DFT results

formula, space group, case, functional, volume [Å^3/atom], measured
InAl4P5, R3m, -, PBEsol+D3, 21.4, -
tetragonal AgRuTi4, P4/mmm, -, r²SCAN, 16.2, -
chalcopyrite copper gallium selenide, I-42d, 1 GPa, r²SCAN, 21.5, "CuGaSe2 (I-42d) at ambient pressure: volume = 21.76 Å³/atom (293 K, diffraction)"
tetragonal SnAlZn2Ba, I4mm, -, GGA-PBEsol, 23.3, -
rhombohedral Ga7Sb5As2, R3m, -, PET-MAD-S 1.6 (machine-learned potential), 27.1, -
Hf2ZrNb6Mo3, Cmmm, -, HSE, 18.3, -
tetragonal Au5Sc, P4/mmm, -, optB88-vdW, 18.5, -
PtS, P42/mmc, +2% uniaxial strain along [100], GGA-PBEsol, 18.5, unstrained PtS (P42/mmc): volume = 18.36 Å³/atom (diffraction)
monoclinic Zn2CdMgTeSe3, Cm, -, PET-MAD-S 1.6+D3(BJ) (machine-learned potential), 26.0, -
cubic MoWV2, Fm-3m, 1.5 GPa, r²SCAN, 14.3, -
orthorhombic IrAgNiCo, Pmm2, +1% uniaxial deformation along [010], HSE, 14.4, -
monoclinic Lu3YSb2Te2, Cm, -, r2SCAN+D3(BJ)-ATM, 27.9, -
rhombohedral TaNaN2, R-3m, 5 GPa, SCAN, 11.4, -
tetragonal HfYAs, P4/nmm, -, SCAN, 21.7, -
VPtS3Se, P3m1, -, r2SCAN+D3(BJ), 19.2, -
geikielite (magnesium metatitanate), R-3, -, AM05, 10.3, volume = 10.25 Å³/atom (diffraction)
trigonal CuCo2Nb3, P-3m1, -, r2SCAN+rVV10, 14.1, -
tetragonal NbTiZr2N4, I4/mmm, -, GGA-PBEsol, 10.9, -
trigonal YLaCN2O2, P3m1, -, GGA-PBEsol, 15.0, -
vacancy-ordered double perovskite Cs2SnBr6, Fm-3m, -, AM05, 35.4, -
tetragonal ZnSiN2 (zinc silicon nitride), I-42d, +3% (110) biaxial strain, PET-MAD-S 1.6 (machine-learned potential), 10.7, -
orthorhombic AgK2As, Cmcm, -, r2SCAN+SOC, 29.7, AgK2As (C2221): volume = 29.86 Å³/atom (diffraction)
orthorhombic SiC (silicon carbide), Imm2, 10 GPa, r²SCAN, 10.4, SiC (R3m) at ambient pressure: volume = 10.33 Å³/atom (diffraction)
rhombohedral SnPbSSe, R-3m, -3% (0001) biaxial strain, r2SCAN+rVV10, 25.7, -